Computed values

When PbHg3Se2Te2 in Cm is calculated with HSE06@PBE, the computed E_gap is 0.79 eV.
When CuZrMoO6 in P42nm is calculated with DFT (PBEsol), the V/N is 11.4 Å3/atom.
We ran DFT (PBEsol) on SnGeO4 in P21/c (remark: without LO-TO splitting) and found that its highest-frequency Γ mode without LO–TO splitting is 699 1/cm.
We ran r2SCAN meta-GGA on CuAu-I ordered InGaAs2 in P-4m2 (+1.6% biaxial strain in the (001) plane) and found that its unit cell dimension a is 4.221 Å, its lattice constant c is 5.827 Å, its crystallographic density D_x is 5.348 g cm⁻³, its average nearest-neighbor distance is 2.533 Å, its shortest In–X distance (X in the first shell) is 2.632 Å and its maximum distance from In to its first-shell neighbors is 2.632 Å.
We ran DFT (PBE) on ZnCdSn4O6 in Cm (+1.5% equibiaxial strain in (010)) and found that its unit cell dimension a is 10.05 Å, its cell parameter along the b axis is 5.482 Å, its lattice constant c is 8.724 Å, its crystallographic density D_x is 5.626 g cm⁻³, its average nearest-neighbor distance is 2.161 Å and its shortest O–X distance (X in the first shell) is 2.089 Å.
We ran PET-OMat-S (machine-learned potential) on Ga4PAs2Sb in Cm and found that its incompressibility is 57 GPa.
When WTiMo2Te8 in Cm (+1.5% equibiaxial strain in (100)) is calculated with rev-vdW-DF2, the maximum distance from W to its first-shell neighbors is 2.753 Å and the strain along the (100) plane normal is -1.242 %.
When aluminum is calculated with DFT (PBEsol), the V/N is 16.2 Å3/atom. Experimentally, it has a volume of 16.41 Å³/atom (diffraction).
We ran DFT-LDA on Li4MoFe3P4 in Amm2 and found that its magnetization M is 0.19 μB/atom.
When Ga2NP in R-3m is calculated with DFT (PBEsol), the electronic DOS in a window of about ±0.2 eV centered on the Fermi energy is 0.273 states/eV per atom and the average Fermi velocity is 8.839 10⁵ m/s.
We ran DFT (PBE) on Pd2GeSi in P21/m and found that its unit cell dimension a is 5.741 Å, its cell parameter along the b axis is 3.504 Å, its lattice constant c is 6.299 Å, its crystallographic density D_x is 8.218 g cm⁻³, its average nearest-neighbor distance is 2.479 Å and its angle β between the conventional lattice vectors a and c is 90.03 °.
When IrPt2NiSi4 in Pm (+1.5% equibiaxial strain in (100)) is calculated with DFT-LDA, the V/N is 14.0 Å3/atom.
We ran DFT (PBEsol) on Cr2SeTe in Pmn21 (+2.4% strain applied along the [100] axis) and found that its V/N is 19.4 Å3/atom.
When YErV2O8 in I-4 is calculated with MACE-MPA-0+D3(BJ) (machine-learned potential), the incompressibility is 146 GPa.
We ran WC on zinc-blende cadmium selenide and found that its computed E_gap is 0.41 eV. Experimentally, CdSe (F-43m) has a band gap of 1.7 eV (sphalerite, 300 K, direct).
When an ultrathin sheet of W2Se3Te (ε_yy = +2.25%, other strain components zero, y in-plane and ⊥ shortest lattice vector) is calculated with PBE0@PBE, the computed direct band gap is 2.380 eV.